DFT results

crystal; space group; system; method; remark; result; lab value
Te; C2/c; -; M05; -; computed band gap 2.10 eV; Te (helical chains): band gap = 0.33 eV
O6 S2 Te1 Y6; P-31m; -; PBEsol; -; hole mass (harmonic mean over directions) 0.648 m_e; -
Mn2CoGe (manganese cobalt germanide); F-43m; at p = 8 GPa; r²SCAN; doubtful; "density of states within about 0.2 eV of the Fermi level 0.454 states/eV per atom; mean Fermi velocity 2.657 10⁵ m/s; spin polarisation near the Fermi level 98.59 %; largest spin moment on one atom 3.283 μB"; -
Ag2 Au3 Cu1 In4 Sn2; C2; -; PBEsol; -; volume 21.9 Å³ per atom; -
Mg-Pd-Co compound Mg5Pd4Co; P4/mmm; -; EAM (force field); -; lowest optical phonon at the zone centre (negative if imaginary) 66.60 cm⁻¹; -
SrAuSn2; Cmcm; +2% uniaxial strain along [100], other dimensions held; SevenNet-0 (machine-learned potential); -; "energy relative to the unstrained cell 1.468 meV/atom; uniaxial stress, positive in tension 0.800 GPa"; -
BaAg2Ge2 (barium silver germanide); I4/mmm; uniaxial strain ∥ [100]: +2.4%; LDA (VWN); -; density of states within about 0.2 eV of the Fermi level 0.379 states/eV per atom; -
Hf3NbRh12; Im-3m; at 6 GPa; PBEsol; -; density of states within about 0.4 eV of the Fermi level 0.794 states/eV per atom; -
Fe2Mn; C2/m; -; MEAM (force field); -; "shear modulus (Hill average) 43.37 GPa; Young's modulus (Hill average) 118.5 GPa; Poisson's ratio (Hill average) 0.366; longitudinal speed of sound in a polycrystal 5.170 km/s; transverse speed of sound in a polycrystal 2.376 km/s; elastic Debye temperature 348.1 K"; -
zircon-type ScPO4; I41/amd; -; HSE06; -; computed band gap 6.68 eV; band gap = 7.2 eV
P2 Si1 Zr6; P-62m; -; HSE06; -; volume 18.8 Å³ per atom; -
Ca4Bi4O8IBr3; Cm; -1.5% biaxial strain in the (010) plane, other dimensions held; r²SCAN; -; "mean distance to the nearest neighbour 2.471 Å; shortest distance from Ca to its first shell of neighbours 2.309 Å; longest distance from Ca to its first shell of neighbours 2.327 Å"; -